At the Meep, on r²SCAN+rVV10 with the gap of HSE06 level, K4ZnBi2 (space group No. 166) shows a polarization extinction ratio (PER) of the wire grid at 193 nm of 2.5 dB and a 193 nm transmittance as a wire-grid polarizer of 16 %.
In the lab, Cu3AsSe4 (I-42m) shows a formation enthalpy of -0.1895 eV/atom (powder, 298 K, EMF). According to r²SCAN+rVV10, famatinite-type Cu3AsSe4 has an E_form of -0.18 eV atom⁻¹.
According to r²SCAN, CaSiTeO6 (space group No. 149) has an E_form of -2.31 eV atom⁻¹.
At the Boltzmann equation in r²SCAN level, Sc2InO (space group No. 194) (temperature: 300) (remark: without scattering by electrons; metallic, and in good metals electrons carry most of the heat; the lattice part leaves out scattering by electrons, so may be too high) shows an avg. lattice thermal conductivity (LTC) at 300 K with the r2SCAN meta-GGA of 10.21 W/mK, a lowest directional κL at 300 K (r2SCAN, phonon BTE) of 7.46 W/mK and a max-to-min anisotropy ratio of the phonon thermal conductivity at 300 K from r²SCAN BTE calculations of 1.55.
At the r²SCAN+rVV10 level, Pd4Pt5 (space group No. 139) shows a net transport spin polarization along the majority-spin direction of -4 %, a Fermi velocity (RMS average) of 3.93 10⁵ m/s, a smallest principal value of the plasma frequency tensor of 6.69 eV, a ρλ product of 5.2 10⁻¹⁶ Ω m², a product of bulk resistivity and mean free path along the most favourable axis of 5.2 10⁻¹⁶ Ω m² and a resistivity–mean free path product along the least favorable axis of 5.3 10⁻¹⁶ Ω m².
At the r²SCAN level, CaZrAs2 (space group No. 141) shows a shear modulus of 53 GPa and an E of 130 GPa.
According to HSE, NdCd4O(BO3)3 (space group No. 8) (remark: 4f levels left out) has a calculated band-gap energy of 3.65 eV.
At the r²SCAN level, TlBiSe2 (space group No. 166) shows a magnetization M of 0.00 μ_B/atom.
At the r²SCAN level, CaTi(BO3)2 (space group No. 148) shows an E_form of -3.04 eV atom⁻¹.
According to r²SCAN, Co4ZnGa11 (space group No. 10) has a phonon mean free path at 50% cumulative lattice thermal conductivity at 300 K (BTE, r2SCAN) of 22.9 nm and a four-phonon contribution to the total scattering rate of heat-carrying phonons at 300 K (BTE, r2SCAN) of 11.0 %.
At the r²SCAN level, Sr6BiO8 (space group Fm-3m) shows a crystal density of 5.33 g/cm³, an energy relative to the most stable decomposition products of 34 meV per atom, a cohesive energy of the solid of 5.01 eV atom⁻¹ and a density of states at the Fermi level of 0.20 per eV per atom.
According to Boltzmann equation in r²SCAN+rVV10, La4Te7 (space group No. 111) has a r2SCAN BTE coherent share of κ_lat at 300 K of 5.79 % and a mean relative phonon linewidth at 300 K (BTE, r2SCAN) of 0.91 %.
According to GGA-PBEsol, scheelite-type CaZnF4 has a shear modulus of 20 GPa and an E of 55 GPa.
At the AMSET without the carriers' screening of phonons (r²SCAN's bands fitted to HSE06's, with spin-orbit coupling) level, Mg2Si (space group No. 225) shows a relative contribution of polar optical phonons to hole scattering in the pure crystal at 900 K of 86 %, a best-to-worst-axis S²σ ratio at 900 K from AMSET, at the hole concentration that maximises the best-axis S²σ of 1.0, a maximum p-type power factor along the best axis at 900 K from AMSET of 72.9 μW/(cm K²), an AMSET-predicted p-type electrical conductivity at a carrier density of 10¹⁹ cm⁻³ and T = 900 K of 69 S/cm and an AMSET-calculated mobility at 900 K for a hole concentration of 10¹⁹ cm⁻³ of 32 cm²/(V s).
According to r²SCAN, Sr3(BO3)2 (space group No. 167) has a r2SCAN phonon thermal conductivity κph in the direction of best heat conduction at 300 K of 1.31 W/mK.
At the strained cells' stresses (r²SCAN+rVV10) level, Cu2GaAlTe4 (space group I-4) shows a longitudinal modulus used as AMSET input of 95 GPa.